When PdNb3 in Cmmm, #65 is calculated with r²SCAN, from the optical spectrum, the plasma frequency of the conduction electrons is 6.01 eV. We ran HSEsol on ordered Mg0.75Cd0.25Te in P-43m, #215 and found that its calculated Eg^dir is 2.69 eV, its calculated fundamental gap including spin–orbit effects is 2.40 eV, its calculated density is 4.34 g/cc and its energy relative to competing phases is 2 meV/atom. Measurements on Mg0.75Cd0.25Te (alloy, F-43m) find a band gap of 2.8 eV (film). When Sc2SeS2 in Immm, #71 is calculated with HSE06+D3, the formation energy from the elements is -2.12 eV atom⁻¹. When Cu6Ca2As5 in I4/mmm, #139 is calculated with DFT (r2SCAN), the formation energy from the elements is -0.44 eV atom⁻¹. We ran hybrid DFT (HSE06) on V3LaO9 in P21/m, #11 and found that its formation energy from the elements is -2.70 eV atom⁻¹. We ran DFT (r2SCAN) on Pd2NiAgO6(001) in C2/m, #12 and found that its E_vac − E_VBM is 4.59 eV. When MgAg2GeSe4 in I-4, #82 is calculated with hybrid DFT (HSE06), the atomic volume is 26.1 Å³/atom. We ran DFT (r2SCAN) on the (100) surface of Mg2ZnTe3 in Cmc21 and found that its surface energy per unit area is 0.30 J/m^2.